Simulation summary

| Crystal | Symmetry | Case | Functional | Remark | Result | lab value |
|---|---|---|---|---|---|---|
| Na4SnO4 (sodium orthostannate) | No. 2 | - | HSE06@PBE | - | theoretical smallest direct gap 3.755 eV | - |
| SnSi5C6 | No. 156 | - | optB86b-vdW | - | theoretical band gap 0.96 eV | - |
| ordered AlP0.5As0.25Sb0.25 | No. 8 | - | PBE | - | density 3.227 g/cm³; mean distance to the nearest neighbour 2.432 Å; lattice constant a 13.43 Å; lattice constant b 4.055 Å; lattice constant c 7.032 Å; β of the conventional cell 100.0 ° | - |
| ordered Mg0.5Cd0.5GeO3 | No. 146 | - | PBE | - | density 5.746 g/cm³; mean distance to the nearest neighbour 1.952 Å; lattice constant a 5.113 Å; lattice constant c 14.47 Å; mean distance from the Ge site to its 6 nearest neighbours 1.940 Å | - |
| ordered K0.5Li0.5CuTe | No. 164 | - | PBE | - | lowest optical phonon at the zone centre (negative if imaginary) 27.59 cm⁻¹ | - |
| CdGePAs | No. 160 | -3% uniaxial strain along [0001] | PBEsol | - | density of states within about 0.2 eV of the Fermi level 0.329 states/eV per atom; energy relative to the unstrained cell 5.984 meV/atom; uniaxial stress, positive in tension -2.591 GPa | - |
| platinum molybdenum telluride (PtMoTe4) | No. 187 | -1% biaxial strain in the (0001) plane | LDA | - | density of states within about 0.2 eV of the Fermi level 0.427 states/eV per atom | - |
| cadmium tin oxide (CdSnO2) | No. 129 | - | r²SCAN+rVV10 | - | density of states within about 0.2 eV of the Fermi level 0.171 states/eV per atom | - |
| ordered NaTa0.5Nb0.5O3 | No. 123 | at 12 GPa | WC | - | theoretical smallest direct gap 2.163 eV | - |
| Na2MgSn | P63/mmc | +1.5% biaxial strain in the (0001) plane | PET-OMat-S (machine-learned potential) | - | energy relative to the unstrained cell 2.821 meV/atom; mean in-plane stress, positive in tension 1.040 GPa | - |
| HfZr2CN2 | C2/c | - | PBEsol | doubtful: it includes the strain energy of another functional's geometry | energy relative to the Imm2 order -0.766 meV/atom | - |
| CoFe intermetallic | No. 129 | - | PBEsol | - | volume 10.8 Å³ per atom | CoFe (Pm-3m): volume = 11.66 Å³/atom (diffraction) |
| bulk Janus 3R-MoSSe | - | -1% biaxial strain in the (0001) plane | PBE | - | hole mass (harmonic mean over directions) 0.850 m_e | - |
| tungsten platinum germanide (WPtGe) | No. 189 | - | rSCAN | - | density of states within about 0.2 eV of the Fermi level 0.582 states/eV per atom | - |
| spinel CuTi2S4 | - | - | r2SCAN | - | lattice constant a 9.979 Å; density 3.844 g/cm³; mean distance to the nearest neighbour 2.301 Å; shortest distance from Cu to its first shell of neighbours 2.241 Å; longest distance from Cu to its first shell of neighbours 2.241 Å | a = 9.994 Å (spinel) |
| Ba2BiTaO6 | C2/m | - | BLYP | - | energy of formation -2.75 eV per atom | - |
| akimotoite (magnesium metasilicate) | No. 148 | +3% biaxial strain in the (0001) plane, other dimensions held | rigid-ion Morse (force field) | - | lowest optical phonon at the zone centre (negative if imaginary) 169.7 cm⁻¹ | - |
| MgSnO2 | P4mm | at 2 GPa | r²SCAN+D3(BJ) | - | volume 16.0 Å³ per atom | - |
| lanthanum iron titanium sulfide (La2FeTiS6) | No. 225 | at 4.5 GPa | PBEsol | - | volume 18.0 Å³ per atom | - |
| Tl2CdGeTe4 | No. 121 | - | PET-MAD-S 1.6 (machine-learned potential) | without LO-TO splitting | top optical phonon 218 cm⁻¹ | - |
| platinum nickel silicide (Pt3NiSi4) | No. 26 | - | r²SCAN+rVV10 | - | density of states within about 0.4 eV of the Fermi level 0.257 states/eV per atom | - |
| tetragonal bismuth oxide bromide | - | +1.5% uniaxial strain along [100], other dimensions held | optB88-vdW | without LO-TO splitting | top optical phonon 425 cm⁻¹ | - |
| cubic perovskite PTO | - | - | PBE | - | bulk modulus 174 GPa | PbTiO3 (tetragonal perovskite, P4mm): bulk modulus = 85.7 GPa (X-ray diffraction) |
| tantalum niobium vanadium nitride (Ta2Nb5VN8) | No. 156 | at 12 GPa | r2SCAN | - | volume 12.2 Å³ per atom | - |